Calculated properties

1. Ta6InSn [Pm-3, no. 200]: HSE06 computed band gap 0.00 eV
2. Rb2NaIrBr6 [C2/m, no. 12]: HSE06 computed band gap 3.19 eV
3. TaMoSi [Pnma, no. 62]: AM05 computed band gap 0.00 eV
4. Zn4SSePoTe [I-4, no. 82]: LDA computed band gap 0.57 eV
5. (110) RhNi2Al3 surface [P4/mmm, no. 123], slab thickness = 12.3 Å: HISS computed band gap 0.00 eV
6. Nb4VGa3 [I4/mcm, no. 140]: r2SCAN+SOC computed band gap 0.00 eV
7. (100) HfMn2P2 surface [I4/mmm, no. 139], slab thickness = 7.6 Å: r2SCAN (remark: doubtful) computed band gap 0.00 eV
8. (100) NbNiSi surface [P4/nmm, no. 129], slab thickness = 3.5 Å: HSE06 computed band gap 0.00 eV
9. Au5Cu4Ga2 [C2/m], (001) surface, 9.6 Å film: HSE06 computed band gap 0.00 eV
10. InAlP2 [Cm, no. 8]: DD-r2SCANH computed band gap 2.46 eV [measured: In0.5Al0.5P (zincblende random alloy, F-43m): smallest direct gap 2.6 eV (film, low-temperature optical absorption)]
11. MgAg2SnTe4 [I-42m]: LDA computed band gap 0.00 eV
12. (100) CaLa2Pt2 surface [P4/mbm, no. 127], slab thickness = 11.9 Å: HSE06 computed band gap 0.00 eV
13. HfTi2O [Cmmm, no. 65]: HSEsol+SOC computed band gap 0.00 eV
14. (11-20) IrZnIn2 surface [P6_3/mmc, no. 194], slab thickness = 11.1 Å: HSE06 computed band gap 0.00 eV
15. (001) CsAuTeSe2 surface [C2/c, no. 15], slab thickness = 14.5 Å: r2SCAN computed band gap 1.63 eV
16. TiRu3P2 [Pmc21]: HSE06 computed band gap 0.00 eV
17. Ba2Si (dibarium silicide) [Pnma, no. 62], (001) surface plane, slab thickness = 10.0 Å: vdW-DF3-opt1 (remark: doubtful: the gap is so narrow that the bands may be crossed or inverted) computed band gap 0.07 eV
18. (100) Au5Ag2Al surface [Pbam, no. 55], slab thickness = 5.6 Å: r2SCAN computed band gap 0.00 eV
19. Mg3Zn3S5Se [Cm], (010) surface, 17.7 Å film: HSE12 computed band gap 4.02 eV
20. Y2NiGe6 [Amm2, no. 38]: r2SCAN computed band gap 0.00 eV
21. Ti2S2SeTe [Pm]: HSE06+D3(BJ) computed band gap 0.00 eV
22. InGa3Se4 [Cm], sheet, 2 layers: HISS computed band gap 2.58 eV
23. La4Cu4S7O [R3m, no. 160]: PBEsol computed band gap 1.44 eV
24. (11-20) MgCd3STe3 surface [R3m, no. 160], slab thickness = 6.7 Å: HSE06 computed band gap 2.51 eV